Computed values

| Crystal | Space group | Case | Functional | Remark | Result | measured |
|---|---|---|---|---|---|---|
| SnRh₂Ba | R3̄m, rhombohedral | uniaxial [0001] strain of +1.5%, laterally clamped | DFT-r2SCAN | without LO-TO splitting | top optical phonon 210 cm-1 | - |
| La6Sb2Bi3As | C2 | - | DFT-HSE06 | - | density of states within about 0.4 eV of the Fermi level 0.103 states/eV per atom; energy of mixing from La3SbAs2 and La3SbBi2 in the Immm structure 10.11 meV/atom | - |
| Ga₂Mn₂YC | P4/mmm, tetragonal | - | PBEsol+SOC | - | net moment 0.33 μB/atom | - |
| W₃Ta₂Hf | P3̄m1, trigonal | - | DFT-r2SCAN | - | phonon-limited resistivity at 300 K 19.9 μΩ cm | - |
| K2ZrF6 | P-31m | - | r2SCAN+D3(BJ)-ATM | - | static permittivity 5.6 | - |
| ZnSnPAs | I212121 | - | DFT-PBEsol | - | lowest optical phonon at the zone centre (negative if imaginary) 68.29 cm⁻¹; mean lattice thermal conductivity at 300 K 21.58 W/(m K); mean lattice thermal conductivity at 300 K with a single isotope of each element 22.32 W/(m K) | ZnSnPAs (alloy, I-42d): thermal conductivity 2.3 W/(m K) (300 K, flash thermal diffusivity) |
| CdAuNiSr | R3m, rhombohedral | at the lattice parameters of SrNiAuZn | SCAN | - | density of states within about 0.2 eV of the Fermi level 0.376 states/eV per atom; mean Fermi velocity 5.708 10⁵ m/s | - |
| Mg₆SO₃Se₂ | P1, triclinic | at p = 3 GPa | DFT-PBEsol | - | volume 15.2 Å³/atom | - |
| Al₃Ir₂Ca | P4/mmm, tetragonal | - | r2SCAN+rVV10 | - | computed band gap 0.00 eV | - |
| ordered GaP₀.₅Sb₀.₅ | P3m1, trigonal | +1% [11̄00] uniaxial strain | DFT (LDA) | - | density of states within about 0.2 eV of the Fermi level 0.057 states/eV per atom | - |
| C15 Cr₂Nb | - | (001) in-plane biaxial strain of +1.5% | DFT-HSE06 | without LO-TO splitting | top optical phonon 421 cm-1 | - |
| NaCl-type cadmium(II) selenide | - | ε_biax = +2.4% in the (110) plane, all other strains zero | DFT-HSE06 | without LO-TO splitting | top optical phonon 64 cm-1 | unstrained CdSe (wurtzite, P63mc): zone-centre TO phonon 172 cm⁻¹ (E1 (E perpendicular to c)) |